DFT results

crystal; space group; system; theory; calculated band gap [eV]; experiment
BiLaO₂Se; I4mm, tetragonal; fixed LaBiO₂Te cell; B3PW91; 2.09; -
MAX-phase InZr₂N; -; -; HSE06; 0.00; -
SnCd₂Cs₂Te₄; C2/m, monoclinic; -; HSE06; 1.48; -
Ga₂AlPAs₂; I4̄m2, tetragonal; uniaxial [100] strain of +3%, laterally clamped; PBEsol; 0.95; -
GaAlNa₂Se₄; I4̄, tetragonal; -; HSE06; 3.25; -
SnRhSr; P4/nmm, tetragonal; +1% uniaxial deformation along [110]; HSE06; 0.00; -
InLiSSe; I2₁2₁2₁, orthorhombic; -1.5% uniaxial deformation along [100]; HSE06; 2.87; -
CoMn₃B₂; Fmm2, orthorhombic; -; PBEsol+DMFT; 0.00; -
V₃Ti₂; Fmmm, orthorhombic; -; HSE06; 0.00; -
Zn₃HgCd₂S₆; P3m1, trigonal; (101̄0) plane strained biaxially by +2%, remaining dimensions unchanged; HSEsol+SOC; 1.57; -
Cu₂MgAu; P4/mmm, tetragonal; fixed AuAgCu₂ cell; HISS; 0.00; -
AlCoRuTa; P4mm, tetragonal; -; MS-B86bl; 0.00; -
Cu₂InLaO₄; P3̄m1, trigonal; -; evGW0@PBEsol; 1.62; -
wurtzite ZnS; P63mc; +2% biaxial strain in the (10-10) plane, other dimensions held; M06-2X; 5.85; unstrained ZnS (2H, P63mc): band gap 3.91 eV (2 K, gap at Gamma)
MoSTe; Cm, monoclinic; uniaxial [010] strain of +3%, laterally clamped; LDA; 0.63; -
TiS2; I41/amd; -; PBEsol+DMFT; 0.00; TiS2 (C6 (CdI2 type), P-3m1): optical gap 0.7 eV (298 K, near-stoichiometric, slightly Ti-rich)
Cu₂AuZn₅; I4/mmm, tetragonal; fixed Pd₅AuCu₂ cell; HSE12s; 0.00; -
Ga₃AuCa₂; Cm, monoclinic; -; HSEsol+SOC; 0.00; -
PMCA SnZnCu₂S₄; -; (001) plane strained biaxially by -3.6%, remaining dimensions unchanged; HSEsol; 1.26; -
AlInPAs; R3m, rhombohedral; -; LC-ωPBE; 6.36; -
KH₂I; P2₁/m, monoclinic; -; DD-r2SCANH; 7.44; -
In₂Ir; C2/m, monoclinic; (001) in-plane biaxial strain of +4.5%; vdW-DF2; 0.00; -
MoNbB₂; Amm2, orthorhombic; -; HSE03; 0.00; -
NbLi₃O₄; I4/mmm, tetragonal; pressurized to 3 GPa; PBEsol; 1.18; -
FeTa₅; P4/mmm, tetragonal; (100) in-plane biaxial strain of -1.2%; HSE06; 0.00; -
In₂Pt₂CdMg; P4̄m2, tetragonal; -; HSEsol; 0.00; -
SrAl2; Imma; -; HSE06; 0.00; -
delafossite AlAgO₂; R3̄m, rhombohedral; -; evGW0@r2SCAN; 3.08; optical gap 3.6 eV (powder, diffuse reflectance)
HfSiO4; I41/amd; -2% uniaxial strain along [110]; RS-DDH+SOC; 8.16; unstrained HfSiO4 (amorphous): band gap 6.0 eV
TaGaO₄; Cmmm, orthorhombic; +2% uniaxial deformation along [010]; HSE06; 3.68; unstrained TaGaO4 (P2/c): band gap 4.61 eV (powder, diffuse reflectance)
TaWSe2Te2; P3m1; -0.5% biaxial strain in the (0001) plane; HSE06; 0.00; -
zincblende SrO; -; -; LDA; 2.28; SrO (Fm-3m): band gap 5.7 eV